DFT results

formula	symmetry	system	theory	result	experimental value
Zr3Se5Te	R3	-1.5% equibiaxial strain in (0001)	HSE03	calculated direct band gap 1.268 eV	-
Cd3Be2Se4Te	R3m	-	HSE06 hybrid DFT	calculated direct band gap 0.922 eV	-
α-Si3N4	P31c	-	r2SCAN meta-GGA	calculated direct band gap 5.400 eV	optical gap 5.6 eV (powder, diffuse reflectance edge)
CdCu2GeSe2Te2	C2	-2.4% equibiaxial strain in (010)	HSE06 hybrid DFT	calculated direct band gap 0.809 eV; strain energy per atom 6.644 meV atom⁻¹; average in-plane stress (σxx + σyy)/2 (tensile > 0) -1.604 GPa	-